Simulation summary

[r2SCAN+rVV10] RbRhOF₄ [C2/m]: mass density = 4.68 g/cm3, atomization energy per atom = 3.79 eV per atom
[hybrid DFT (HSE06)] Sc₂Hf₅O₁₃ [P1]: calculated smallest direct band-gap energy Eg,dir = 5.63 eV
[DFT-PBE] NaAu₃Zn₂ [P6/mmm]: average volume per atom = 19.9 Å^3/atom
[DFT-PBE] Li₂MnF₄ [Cmmm]: total magnetic moment per atom = 0.00 Bohr magnetons per atom
[r2SCAN+rVV10] CaCu₂S₂ [Pnnm]: E_f = -1.07 eV per atom
[HSEsol] Be7Se4S3 [P63]: calculated band-gap energy = 4.08 eV
[DFT (r2SCAN)] potassium magnesium orthovanadate [P6₃]: average volume per atom = 16.7 Å^3/atom
[DFT (r2SCAN)] SrMgMn₃Te₅ [C222₁]: E_f = -0.86 eV per atom
[DFT (r2SCAN)] Sc2MnFeNi8 [P-4m2]: mass density = 7.40 g/cm3, signed distance to the hull of all other phases (positive above) = 34 meV/atom, atomization energy per atom = 4.74 eV per atom, DOS at the Fermi level = 0.96 per eV per atom
[DFT (r2SCAN)] Ba(BF4)2 [P422]: total magnetic moment per atom = 0.00 Bohr magnetons per atom
[a learned potential, at 300 K with vibrations, on a structure that the potential relaxed and DFT didn't] SmVO4 [I41/amd]: V(300 K) from an ML potential including phonons = 14.00 Å^3/atom [measured: volume = 13.89 Å³/atom (diffraction)]
[DFT-PBE] LiCdMn2Se4 [I-4]: largest atom-resolved magnetic moment = 3.79 μ_B, Js = 0.00 T, absolute spin polarisation at the Fermi level = 0.0 %, energetic preference for ferromagnetism over the lowest-lying alternative ordering = -7 meV per magnetic atom
[r2SCAN+rVV10] RbBiSe₂ [R3̄m]: total magnetic moment per atom = 0.00 Bohr magnetons per atom
[hybrid DFT (HSE06)] chalcopyrite-type CuPN₂: calculated band-gap energy = 3.33 eV
[DFT-PBE] platinum monoboride [R3̄m]: total magnetic moment per atom = 0.00 Bohr magnetons per atom
[r2SCAN+D3] Bi₂ScS₄Cl [C2/m]: E_f = -1.15 eV per atom
[DFT (r2SCAN)] tetragonal BaO2 [I4/mmm]: mass density = 5.65 g/cm3, signed distance to the hull of all other phases (positive above) = -208 meV/atom, atomization energy per atom = 4.66 eV per atom [measured: density = 5.43 g/cm³ (tetragonal)]
[DFT (r2SCAN)] GdHfOs₂ [Fm3̄m]: average volume per atom = 18.4 Å^3/atom
[r2SCAN+rVV10] AgHg₂GaSe₄ [I4̄2m]: E_f = -0.37 eV per atom
[DFT (r2SCAN)] WB₃P₅ [P6₃mc]: mass density = 5.19 g/cm3, signed distance to the hull of all other phases (positive above) = 25 meV/atom, atomization energy per atom = 5.26 eV per atom
[DFT (r2SCAN)] Eu₄Se₃F₄ [Amm2] (remark: the magnetic order is undecided): total magnetic moment per atom = 0.00 Bohr magnetons per atom
[DFT (r2SCAN)] Rb5K5Cd3O8 [P1]: E_f = -1.18 eV per atom
[DFT (r2SCAN)] caesium hexafluoroosmate(V) [R3̄]: largest atom-resolved magnetic moment = 1.42 μ_B, Js = 0.00 T, energetic preference for ferromagnetism over the lowest-lying alternative ordering = -1 meV per magnetic atom
[r2SCAN+U] CdNiTcO₄ [Imma]: E_f = -1.49 eV per atom
[DFT (r2SCAN)] LiMgAgSn [F4̄3m]: total magnetic moment per atom = 0.00 Bohr magnetons per atom
[r2SCAN+U] Mn₂TiMoO₆ [R3]: mass density = 5.24 g/cm3
[DFT (r2SCAN)] rubidium hexafluorobismuthate [R3̄]: total magnetic moment per atom = 0.00 Bohr magnetons per atom
[DFT-PBE] TiV2S3 [P63/mmc]: largest atom-resolved magnetic moment = 0.52 μ_B, Js = 0.00 T, absolute spin polarisation at the Fermi level = 0.0 %, energetic preference for ferromagnetism over the lowest-lying alternative ordering = -3 meV per magnetic atom
[r2SCAN linear response, mean field] VHO [P4/mmm]: mean-field Néel temperature T_N from linear-response theory = 1291 K
[DFT (r2SCAN)] LaAu₂Sn [P6₃/mmc]: E_f = -0.78 eV per atom
[DFT (r2SCAN)] BaCu₂Se₂ [Pnma], treated as non-magnetic: average volume per atom = 21.7 Å^3/atom [measured: BaCu2Se2 (Pnma): volume = 21.75 Å³/atom (diffraction)]
[hybrid DFT (HSE06)] BaReO3N [P21/c]: E_f = -1.82 eV per atom